We ran MACE-MPA-0 (machine-learned potential) on a neutral Ti vacancy in TiN in I4/mmm (under -4.5% of biaxial strain in the (001) plane, 32-atom cell, N-rich) and found that its formation energy is -0.43 eV.

When Si substituting for As in In2AlP2As in P3m1 (1 in 4) is calculated with r2SCAN (remark: doubtful: the moment doesn't fit the electron count, so bands are partly filled on this k-mesh), the net spin moment of the cell is 0.555 μB and the largest spin moment on one atom is 0.084 μB.

When a sheet of HfZrS4 in P2/m (2 layers) is calculated with PBE+D3(BJ), the cleavage energy is 0.42 J/m².

We ran PET-MAD-S 1.6 (machine-learned potential) on the Va_Se× defect in trigonal SSeTe₂W₂ in P3m1 (24-atom host supercell, chemical potentials taken from the elemental phases) (remark: doubtful: it includes the strain energy of another functional's geometry) and found that its formation energy is 3.41 eV.

We ran PBEsol on the Va_Ga× defect (site 1 of 2) in trigonal AlGaN₂ in P3m1 (32-atom host supercell, chemical potentials taken from the elemental phases) and found that its formation energy is 7.50 eV.

We ran PBE on monoclinic HfSi₂Ti (010) in P2₁/m (t_film = 7.4 Å) and found that its work function is 3.51 eV.

We ran PBEsol on the (100) surface plane of tetragonal ZrTiO₄ (zirconium titanate) in I-4m2 (t_film = 5.9 Å) and found that its ionization energy is 6.69 eV.

When the (001) surface of GdN in Fm-3m (4.9 Å film) is calculated with LDA, the mean distance to the nearest neighbour is 2.226 Å, the distance between the film's outermost nuclei is 2.358 Å and the shortest distance between two atoms is 2.226 Å.

We ran HSE06@PBE on orthorhombic AlAsGa₂Sb₂ (100) in Imm2 (t_film = 4.3 Å) and found that its computed smallest direct gap is 1.367 eV.

When the Va_Hf× defect (next to 4 C and 2 N) in tetragonal CHf₂N in P4/mmm (32-atom host supercell, chemical potentials taken from the elemental phases) is calculated with PBEsol (remark: doubtful: it includes the strain energy of another functional's geometry), the formation energy is 6.58 eV.

When the (10-10) surface of 4H-Ge in P63/mmc (10.4 Å film, hydrogen-capped) is calculated with r²SCAN+D3(BJ), the computed smallest direct gap is 1.004 eV.

We ran HSE06@PBE on orthorhombic HInO₂ in Pmn2₁ and found that its computed smallest direct gap is 3.578 eV. As measured, it has an optical gap of 3.7 eV (at an unstated temperature, by diffuse reflectance, on a powder).